Computed values

[LDA] Ti3Cu2Ag [Pmmn]: mean atomic volume = 14.2 Å³/atom
[PET-OMAD-S (machine-learned potential)] lead hafnium tin oxide Pb2HfSnO6 [#99]: mean atomic volume = 13.9 Å³/atom
[r2SCAN] N-phase NaNbO3: mean atomic volume = 11.9 Å³/atom; vs measured: volume = 11.93 Å³/atom (84 K, diffraction)
[PBE] ZrNiSi2 [Pmn21], -3% uniaxial strain along [001]: mean atomic volume = 14.3 Å³/atom